First-principles data

With r2SCAN, we obtain for the scandium gallium silicide Sc6GaSi2 (space group Immm, orthorhombic) an average volume per atom of 20.5 A^3/atom.
With r2SCAN, we obtain for Fe8Ir (space group I4/mmm) an average volume per atom of 12.2 A^3/atom.
Calculations on the lithium bismuth oxide LiBiO2 (space group Ibam, orthorhombic) with r2SCAN+rVV10 yield an average volume per atom of 14.0 A^3/atom. In the lab, it shows a volume of 14.51 Å³/atom (diffraction).
With r2SCAN+rVV10, we obtain for intermetallic Li2CdSn2 (space group I41/amd, tetragonal) an average volume per atom of 22.3 A^3/atom.
With r2SCAN, we obtain for intermetallic NbRh (space group P2/m, monoclinic) an average volume per atom of 15.7 A^3/atom. In the lab, NbRh (P4/mmm) shows a volume of 15.38 Å³/atom (diffraction).
With r2SCAN+rVV10, we obtain for the yttrium molybdenum nitride YMoN3 (space group C2/c, monoclinic) an average volume per atom of 14.4 A^3/atom.
With r2SCAN, we obtain for the scandium nickel germanide Sc6Ni2Ge (space group P-62m, hexagonal) an average volume per atom of 19.6 A^3/atom.
Calculations on the chromium boride Cr5B3 (space group I4/mcm, tetragonal) with r2SCAN yield an average volume per atom of 9.0 A^3/atom. In experiments on it, the volume is 9.18 Å³/atom (diffraction).
Calculations on Ca8Mo15O32Se (space group P1, triclinic) with r2SCAN+U yield an average volume per atom of 13.5 A^3/atom.
With r2SCAN, we obtain for the barium gold selenide BaAu2Se2 (space group I41/amd, tetragonal) an average volume per atom of 29.9 A^3/atom.
Calculations on Sr2YBiO6 (space group Pn-3) with r2SCANh yield an average volume per atom of 14.9 A^3/atom.
Calculations on the bismuth oxide Bi16O25 (space group I-42m, tetragonal) with HSE06 yield an average volume per atom of 16.9 A^3/atom.